HSE06 hybrid DFT run on schafarzikite-type MgSb2O4 finished: atomic volume = 15.5 A^3/atom
HSE06 hybrid DFT run on tetragonal double perovskite Sr2GaSbO6 finished: calculated energy band gap = 3.24 eV [experiment: band gap 3.52 eV (powder, 295 K, diffuse reflectance)]
r2SCAN+rVV10 run on Mo2SeS3 in P3m1, No. 156 finished: highest principal lattice thermal conductivity (LTC) at 300 K from an r2SCAN phonon BTE calculation = 81.78 W/m·K
r2SCAN+rVV10 run on AgZnInSe3 in I-42d, No. 122 finished: formation energy = -0.59 eV/atom
r2SCAN meta-GGA run on TiCoGe in P-62m, No. 189 finished: largest atomic magnetic moment = 1.17 μB, μ0M = 0.00 T, absolute value of the spin polarization at EF = 0.00 %, energy of the lowest non-ferromagnetic order relative to the ferromagnetic state = -81 meV per magnetic atom
HSE06 hybrid DFT run on Ca2BiH2 in I4/mmm, No. 139 finished: atomic volume = 19.7 A^3/atom
PBE0 run on Ruddlesden–Popper Sr3Ti2O7 in I4/mmm, No. 139 finished: calculated Eg^dir = 4.50 eV, calculated Eg (with SOC) = 4.22 eV, crystallographic density Dx = 5.09 g cm⁻³, energy relative to the most stable decomposition products = -2 meV/atom [experiment: optical gap 3.22 eV (taken as an indirect gap, at an unstated temperature, by photocurrent spectroscopy)]
Boltzmann equation in r2SCAN+rVV10, with Ga's mass set to 114.8 run on ScGaS3 in Cmc21, temperature: 300, mass of: Ga, mass: 114.8 finished: directionally averaged κL at 300 K from the r2SCAN phonon BTE with one element's mass altered = 7.39 W/m·K, largest eigenvalue of κ_lat (r2SCAN, phonon BTE, T = 300 K, one element's mass altered) = 12.48 W/m·K, lattice thermal conductivity along the least conductive direction at 300 K (BTE, r2SCAN, one element's atomic mass modified) = 1.54 W/m·K, r2SCAN-BTE phonon thermal conductivity anisotropy factor (highest/lowest direction) at 300 K after changing the atomic mass of one element = 8.10, isotopically pure average lattice thermal conductivity at 300 K (r2SCAN, BTE, one element's mass changed) = 7.46 W/m·K, average frequency-normalised phonon broadening at 300 K from Boltzmann transport in r2SCAN with a modified mass for one element = 1.55 %
HSE06 hybrid DFT run on GeV2O6 in P-1, No. 2 (remark: without scattering by spins) finished: lattice thermal conductivity κa at 300 K (Boltzmann transport, HSE06 hybrid functional) = 18.82 W/m·K, lattice thermal conductivity κb at 300 K from HSE06 BTE calculations = 9.02 W/m·K, lattice thermal conductivity along the c axis at 300 K (BTE, HSE06) = 10.63 W/m·K, average isotopically pure lattice thermal conductivity at 300 K (BTE, HSE06) = 12.84 W/m·K, lattice thermal conductivity (LTC) along the highest-LTC direction, HSE06-BTE, 300 K = 19.21 W/m·K
r2SCAN meta-GGA run on Zr5As2Te4 in C2/m, No. 12 finished: atomic volume = 25.1 A^3/atom
G0W0 from r2SCAN (with r2SCAN's spin-orbit coupling added) run on Bi3O2S3 in I4/mmm, No. 139 finished: minimum vertical band gap from one-shot GW with spin-orbit coupling = 0.60 eV, calculated offset of the smallest direct gap above the band gap in G0W0 with SOC = 0.00 eV
HSE06 hybrid DFT run on CeTeO5 in C2/c, No. 15 finished: calculated Eg^dir = 3.28 eV, crystallographic density Dx = 5.92 g cm⁻³, energy relative to the most stable decomposition products = -51 meV/atom
r2SCAN's bands fitted to HSE06's (with spin-orbit coupling) run on AgZn2AlTe4 in I-42m, No. 121 finished: electronic band gap used (HSE06 hybrid functional, spin-orbit effects included) = 1.78 eV
r2SCAN meta-GGA run on Zn3Al2S6 in C2, No. 5 finished: modulus of elasticity in shear = 33 GPa, modulus of elasticity = 84 GPa
HSE06 hybrid DFT run on chalcopyrite zinc silicon arsenide finished: HSE06 conduction-band complexity factor = 2, minimum eigenvalue of the electron effective mass tensor at the HSE06 level = 0.30 m0, me* (HSE06, heaviest direction) = 0.55 m0, HSE06 minimum direct CB1–CB2 splitting near the CBM = 0.15 eV, assured electron complexity factor (HSE06) = 1.3, assured conduction-band density of states effective mass at the HSE06 level = 0.43 m0
time-dependent r2SCAN run on Y2FeC2 in Pnma, No. 62 finished: energy of the dominant peak in the electron energy-loss spectrum from time-dependent DFT = 17.4 eV
r2SCAN meta-GGA run on C15 HfCo2 in Fd-3m, No. 227 finished: crystallographic density Dx = 12.03 g cm⁻³, energy relative to the most stable decomposition products = 22 meV/atom, crystal binding energy relative to isolated atoms = 5.55 eV/atom, Fermi-level density of states = 0.43 per eV per atom
r2SCAN, from the optical spectrum run on TmPtGe2 in Immm, No. 71 finished: free-carrier plasma frequency ωp = 3.47 eV
r2SCAN meta-GGA run on RuPt7 (311) in Fm-3m, No. 225 finished: γ_surf = 2.07 J m⁻²
r2SCAN meta-GGA run on hafnium silicon selenide in P4/nmm, No. 129 finished: atomic volume = 19.3 A^3/atom [experiment: volume 18.27 Å³/atom (diffraction)]
r2SCAN meta-GGA run on Na2Ba in P6/mmm, No. 191 finished: atomic volume = 48.9 A^3/atom [experiment: Na2Ba (P63/mmc): volume 47.33 Å³/atom (diffraction)]
r2SCAN+rVV10 run on CsAuP in Cmce finished: compression modulus = 27 GPa
r2SCAN meta-GGA run on Zr6MnTe2 in P-62m finished: atomic volume = 21.6 A^3/atom
HSE06 hybrid DFT run on aluminium sulfide in I41md, No. 109 finished: atomic volume = 24.2 A^3/atom
r2SCAN meta-GGA run on marcasite FeTe2 in Pnnm, (101) surface, no spin finished: γ_surf = 0.66 J m⁻²
r2SCAN meta-GGA run on Na2ZnS2 in Ibam, No. 72 finished: κ_lat along the a axis at 300 K from the phonon Boltzmann equation in r2SCAN = 1.75 W/m·K, phonon thermal conductivity along b at 300 K from r²SCAN Boltzmann transport calculations = 1.19 W/m·K, c-axis lattice thermal conductivity at 300 K from the Boltzmann transport equation with r2SCAN = 1.22 W/m·K, phonon mean free path at 50% cumulative lattice thermal conductivity at 300 K (BTE, r2SCAN) = 11.6 nm, isotopically pure average lattice thermal conductivity at 300 K (r2SCAN, BTE) = 1.39 W/m·K, four-phonon contribution to the total scattering rate of heat-carrying phonons at 300 K (BTE, r2SCAN) = 20.5 %
r2SCAN meta-GGA run on magnesium chromate in Cmcm, No. 63 finished: modulus of elasticity in shear = 48 GPa, modulus of elasticity = 118 GPa
r2SCAN meta-GGA run on AuBr2 in P-1, No. 2 finished: electron-phonon coupling strength calculated with r2SCAN for 0.05 added electrons per atom = 0.422, logarithmic average phonon frequency ω_log at a doping of 0.05 electrons per atom in r2SCAN = 6.1 meV, r2SCAN-based critical temperature for superconductivity in anisotropic theory under n-type doping of 0.05 electrons per atom = 0.4 K, superconducting critical temperature Tc with 0.05 added electrons per atom in r2SCAN = 0.3 K
r2SCAN+rVV10 run on CsAu4Bi4 in P42/nmc, No. 137 finished: formation energy = -0.14 eV/atom
r2SCAN meta-GGA run on LaHfSbO6 in P312, No. 149 finished: crystallographic density Dx = 6.84 g cm⁻³, energy relative to the most stable decomposition products = 38 meV/atom, crystal binding energy relative to isolated atoms = 6.27 eV/atom
r2SCAN+rVV10 run on In3Se4 in R-3m, No. 166 finished: signed spin polarisation of the current (majority +, minority −) = 0.00 %, rms Fermi velocity = 8.81 10⁵ m/s, lowest plasma frequency ωp along any direction = 1.21 eV, ρλ = 38.4 10⁻¹⁶ Ω m², best-axis ρλ product = 26.8 10⁻¹⁶ Ω m², ρλ figure of merit along the least favorable axis = 276.9 10⁻¹⁶ Ω m²
Eliashberg theory (on r2SCAN's linear response, with PBEsol's spin-orbit correction) run on Y2PtSe in Cmcm, No. 63 finished: λ × mean-squared phonon energy from r2SCAN (SOC correction included, if any) = 72 meV², Allen-Dynes logarithmic average frequency ωln (r2SCAN, any SOC correction included) = 10.4 meV